First-principles data

r2SCAN meta-GGA run on orthorhombic LuAlO3 finished: K_0 = 221 GPa
r2SCAN meta-GGA run on Ta11WB6 (space group Cm), O in an interstitial position (O_i) (remark: sensitive to the k-mesh) finished: binding energy for single-O insertion = 0.90 eV
a hybrid's calculation of manganese's light (HSE06 ΔSCF on r²SCAN+U's structure, scaled to measurement) run on SrCdB2O5 (space group P2_1/c) finished: Mn²⁺ photoluminescence (PL) energy = 1.91 eV
r²SCAN+D4 run on AgMo6Te6 (space group C2/m) finished: D_calc = 7.31 g/cm³, decomposition energy (negative if stable) = -12 meV/atom, density of states at the Fermi level = 0.28 per eV per atom
r2SCAN meta-GGA run on CsGaTe2 (space group I4/mcm) finished: K_0 = 18 GPa
r2SCAN meta-GGA run on DyPaO4 (space group P4/mmm) finished: rigidity modulus = 94 GPa, E = 246 GPa
r²SCAN+rVV10 run on Cs3MgCl5 (space group I4/mcm) finished: magnetization M = 0.00 Bohr magnetons per atom
a hydrogen-like model (on r²SCAN's band mass) run on CaTaO2N (space group P2_12_12_1), O-site F (F_O) (remark: a hydrogen-like estimate) finished: dopant donor ionisation energy from the conduction-band edge = 0.00 eV, deepest defect level measured from the nearest band edge = 0.00 eV